First-principles data

| Crystal | Space group | Theory | Result | observed |
|---|---|---|---|---|
| Ca2YN2 | P63/mmc | r²SCAN | atomic volume 20.1 A^3/atom | - |
| ThCo2Si2 | I4/mmm | r²SCAN | maximum local magnetic moment 0.82 μ_B; magnetization 0.22 T; abs(P(E_F)) 12 %; energy advantage of parallel spin alignment over the best alternative arrangement 7 meV per magnetic atom | - |
| cesium hexaiodotitanate | Fm-3m | rev-vdW-DF2 | atomic volume 41.1 A^3/atom | - |
| cubic KSF | - | r²SCAN+rVV10, harmonic | frequency of the lowest-lying optic mode at the Brillouin-zone centre (r²SCAN, imaginary taken as negative) 85 1/cm; largest vibrational wavenumber at the Brillouin-zone centre (r2SCAN, LO shift omitted) 734 1/cm; lowest wavenumber of the cell-doubling phonons calculated with r2SCAN (negative if imaginary) 54 1/cm; r2SCAN imaginary soft-mode frequency (most negative value, 0 if none) 0 1/cm; ω_max (r2SCAN) 810 1/cm; first moment of the normalized r2SCAN phonon density of states 324 1/cm | highest zone-centre phonon 722 cm⁻¹ (cubic, powder, infrared and INS) |